Simulation summary

1. TiNbWAl (P4mm): HSE06 (remark: without LO-TO splitting) highest optical phonon frequency at Γ 314 1/cm
2. ScVF$_{6}$ (Fm$\bar{3}$m): LDA+U DOS spin polarization near E$_{F}$ 100 %, largest local spin magnetic moment μ$_{spin}$ 1.884 μ_B
3. NbAu$_{2}$Ag (P4/mmm): WC enthalpy of formation -0.12 eV per atom
4. La3N2S (P-3m1): HSE06 lowest zone-center optical phonon frequency (negative if imaginary) 80.71 1/cm
5. NiPdIn4 (P4/mmm): r²SCAN lowest zone-center optical phonon frequency (negative if imaginary) 80.34 1/cm
6. Hf$_{3}$ScPd$_{2}$Au$_{6}$ (I4mm): r²SCAN electronic density of states near the Fermi level (within about 0.4 eV) 0.321 states/eV per atom, highest phonon frequency at q = 0 for the cell used in the calculation 235.4 1/cm, enthalpy of mixing ΔH$_{mix}$ from the P4mm end members Sc$_{2}$PdAu$_{3}$ and Hf$_{2}$PdAu$_{3}$ -0.529 meV atom⁻¹
7. HfSnS$_{2}$Se$_{2}$ (Cm): vdW-DF-cx electronic density of states near the Fermi level (within about 0.4 eV) 0.237 states/eV per atom
8. SrO (strontium monoxide) (P4$_{2}$/mnm), in the BaO lattice: SevenNet-0 (machine-learned potential) (remark: without LO-TO splitting) highest optical phonon frequency at Γ 323 1/cm; vs lab value: unstrained SrO (Fm-3m): highest zone-centre phonon = 227 cm⁻¹ (infrared dielectric response)
9. BeS (beryllium monosulfide) (P4$_{2}$/mnm): HSE06 computed energy gap 4.30 eV; vs lab value: BeS (F-43m): band gap = 5.5 eV
10. SnGe4C (I-4m2), +1.5% biaxial strain in the (001) plane: MS2 (remark: doubtful: the average over energy may be far from the value at the Fermi level itself, and can even change the other way) electronic density of states near the Fermi level (within about 0.2 eV) 0.178 states/eV per atom
11. Ga4AsP3 (P-43m): r²SCAN cell volume per atom 20.8 Å3/atom
12. CdAsP (P3m1): PBEsol lowest zone-center optical phonon frequency (negative if imaginary) 94.71 1/cm
13. HfRuVN3 (Imm2): PBEsol+DMFT computed energy gap 0.00 eV
14. GaBNAs (P$\bar{6}$m2), +1% (0001) biaxial strain: HSE06+D3(BJ) computed minimum direct band gap 0.639 eV
15. CaZnSi (I4$_{1}$md): SevenNet-l3i5 (machine-learned potential) elastic constant C$_{44}$ 23.93 GPa, Hill-averaged Poisson ratio 0.309, polycrystalline P-wave velocity 5.249 km/s, polycrystalline transverse sound velocity 2.758 km/s, θ$_{D}$^el 330.0 K
16. MgZrIrGa (F$\bar{4}$3m): EV93 harmonic mean of the directional hole effective masses 0.562 m₀